Calculated properties

DFT (PBEsol) gives rhombohedral AlLaO3 an average volume per atom of 10.8 Å³/atom. Experiment gives it a volume of 11.05 Å³/atom (diffraction). PET-OMat-S (machine-learned potential) gives beta-BMo (100) (Cmcm) (6.3 Å film) a surface energy per unit area of 3.44 J/m2. DFT (PBEsol) gives KO4Rb2Tc (100) (I-4) (6.3 Å film) an electron affinity of 2.05 eV. PBEsol+DMFT gives a (0001) film of Co2Si3 (about 9 Å thick) a largest local d moment surviving at long times in the paramagnet of 0.165 μB, a largest instantaneous d-electron local moment of 1.330 μB and a quasiparticle mass renormalisation of 1.188.